{"formula": "SiC", "sg": "P42/mnm", "case": "carriers: electrons", "xc": "PBEsol, with HSE06's band energies", "acoustic phonons' share of the electrons' resistance, to the nearest 5% [%]": 15, "electrons' density-of-states mass on HSE06's bands [mₑ]": 0.57}
{"formula": "Mg3Ir2", "sg": "I4/mmm", "case": "(001) face", "xc": "PBEsol", "work function [eV]": 3.07}
{"formula": "KLaTaVO6", "sg": "Pc", "case": "temperature: 300", "xc": "Boltzmann equation in PET-OMat, on a structure that the potential relaxed and DFT didn't", "mean lattice thermal conductivity at 300 K by the Boltzmann equation in a learned potential [W/(m K)]": 2.14, "lattice thermal conductivity in its best direction at 300 K by the Boltzmann equation in a learned potential [W/(m K)]": 2.20, "lattice thermal conductivity in its worst direction at 300 K by the Boltzmann equation in a learned potential [W/(m K)]": 2.01, "ratio of the best direction's lattice thermal conductivity to the worst's at 300 K by the Boltzmann equation in a learned potential": 1.09, "mean lattice thermal conductivity with one isotope of each element at 300 K by the Boltzmann equation in a learned potential [W/(m K)]": 2.14, "mean width of the phonons, as a share of their frequency, at 300 K by the Boltzmann equation in a learned potential [%]": 3.69}
{"formula": "RuP4", "sg": "P4_12_12", "case": "temperature: 300", "xc": "Boltzmann equation in PET-MAD, on a structure that the potential relaxed and DFT didn't", "mean lattice thermal conductivity at 300 K by the Boltzmann equation in a learned potential [W/(m K)]": 16.49, "lattice thermal conductivity in its best direction at 300 K by the Boltzmann equation in a learned potential [W/(m K)]": 16.63, "lattice thermal conductivity in its worst direction at 300 K by the Boltzmann equation in a learned potential [W/(m K)]": 16.41, "ratio of the best direction's lattice thermal conductivity to the worst's at 300 K by the Boltzmann equation in a learned potential": 1.01, "mean lattice thermal conductivity with one isotope of each element at 300 K by the Boltzmann equation in a learned potential [W/(m K)]": 17.01, "mean width of the phonons, as a share of their frequency, at 300 K by the Boltzmann equation in a learned potential [%]": 0.53}
{"formula": "InSnBi", "sg": "P6_3/mmc", "case": "(10-13) face", "xc": "r2SCAN+rVV10", "work function [eV]": 4.06}
{"formula": "Fe5Ti2WO12", "sg": "P1", "xc": "r2SCAN+U", "bulk modulus [GPa]": 172}
{"formula": "PtS", "sg": "P4_2/mmc", "case": "temperature: 300", "xc": "Boltzmann equation in r2SCAN", "mean lattice thermal conductivity in r2SCAN at 300 K [W/(m K)]": 74.9, "lattice thermal conductivity in its worst direction at 300 K by the Boltzmann equation in r2SCAN [W/(m K)]": 73.17, "ratio of the best direction's lattice thermal conductivity to the worst's at 300 K by the Boltzmann equation in r2SCAN": 1.04, "mean width of the phonons, as a share of their frequency, at 300 K by the Boltzmann equation in r2SCAN [%]": 0.21, "share of the lattice thermal conductivity that is tunnelling between modes at 300 K by the Boltzmann equation in r2SCAN [%]": 0.09}
{"formula": "Sb2Se3", "sg": "P-3m1", "case": "temperature: 600, bands: hse06, doping: 19", "xc": "Boltzmann transport with scattering in proportion to the density of states (r2SCAN's bands fitted to HSE06's, with spin-orbit coupling)", "Seebeck coefficient with 10¹⁹ electrons per cm³ at 600 K, with scattering in proportion to the density of states [μV/K]": -108, "Seebeck coefficient with 10¹⁹ holes per cm³ at 600 K, with scattering in proportion to the density of states [μV/K]": 182}
{"formula": "ilmenite-type AgSbO3", "xc": "HSE06", "calculated band gap [eV]": 1.80, "experiment": "optical gap = 2.5 eV (at room temperature, by spectroscopic ellipsometry, on a pressed pellet)"}
{"formula": "Sr3SnS4", "sg": "Pm-3m", "xc": "r2SCAN", "formation energy [eV per atom]": -1.95}
{"formula": "PdVB5P6O26", "sg": "P2", "xc": "r2SCAN", "density [g/cm³]": 3.00, "energy above competing phases [meV/atom]": 47, "cohesive energy [eV/atom]": 5.76}
{"formula": "pyrite-type ZnSe2", "sg": "Pa-3", "xc": "HSE06", "calculated band gap [eV]": 1.67}
{"formula": "D03 Fe3Ni", "xc": "r2SCAN, from the Fermi surface", "mean plasma frequency [eV]": 6.73}
{"formula": "CuP2", "sg": "P2_1/c", "xc": "r2SCAN", "shear modulus [GPa]": 59}
{"formula": "MgFe2PdO6", "sg": "Pna2_1", "case": "(100) face", "xc": "r2SCAN+U", "surface energy [J/m²]": 1.51}
{"formula": "YAg3Se3", "sg": "P1", "xc": "r2SCAN+rVV10", "density [g/cm³]": 6.74, "cohesive energy [eV/atom]": 3.96}